Calculated properties

* stannite HgCu2GeS4, (110) biaxial strain, ε = +0.5%: GAM V/N 22 Å^3/atom [lab value: unstrained HgCu2GeS4 (I-42m): volume = 19.84 Å³/atom (diffraction)]
* cesium gold copper arsenide Cs4AuCuAs2 (No. 12), +1.5% [100] uniaxial strain: r2SCAN+rVV10 V/N 34 Å^3/atom
* barium strontium calcium arsenide BaSr2Ca3As6 (No. 155): HSE V/N 30 Å^3/atom
* VW2CN2 (C2), at 5 GPa: HSE V/N 9 Å^3/atom
* YScSb2 (R-3m): DFT-LDA V/N 26 Å^3/atom
* MoRb2H4Br2 (No. 139): BEEF-vdW V/N 25 Å^3/atom
* Hg4Se3S (No. 38), -3% [010] uniaxial strain: MACE-MPA-0 (machine-learned potential) V/N 31 Å^3/atom
* lithium aluminum fluoride Li2AlF5 (No. 123): r²SCAN V/N 12 Å^3/atom
* Au2Al intermetallic (No. 36): GGA-PBEsol V/N 17 Å^3/atom
* Mg8SeSTe6 (No. 6): HISS V/N 31 Å^3/atom
* Si3CGe2 (No. 119), -3.6% [110] uniaxial strain: GFN1-xTB (tight binding) V/N 18 Å^3/atom
* Mo3Se3S2Te (No. 1): rVV10 V/N 22 Å^3/atom
* CdMg5Te2SSe3 (No. 25): vdW-DF2 V/N 24 Å^3/atom
* CsRbAu2O4 (Amm2), at 3 GPa: AM05 V/N 21 Å^3/atom
* Lu3RhNi2 intermetallic (No. 123): r²SCAN V/N 18 Å^3/atom
* sodium lithium iodide Na4LiI5 (No. 71): PET-OMat-S (machine-learned potential) V/N 33 Å^3/atom
* vanadium bromide VBr2 (No. 164): r2SCAN+rVV10 V/N 26 Å^3/atom
* face-centered cubic Pt, +3% [001] uniaxial strain: WC V/N 15 Å^3/atom [lab value: unstrained Pt (Fm-3m): volume = 15.08 Å³/atom (diffraction)]
* Ga2CuAgSe2Te2 (No. 5): r²SCAN V/N 26 Å^3/atom
* MgZn3STe3 (Pm): GGA-PBEsol V/N 27 Å^3/atom
* Al3GaBAs5 (No. 160), (0001) biaxial strain, ε = -0.75%: HSE V/N 21 Å^3/atom
* titanium molybdenum tungsten carbide Ti4MoWC4 (No. 6): GGA-PBEsol V/N 11 Å^3/atom
* sphalerite-type CdTe: HSE V/N 35 Å^3/atom [lab value: volume = 34.01 Å³/atom (diffraction)]
* NiPdIn4 intermetallic (No. 123): r²SCAN V/N 21 Å^3/atom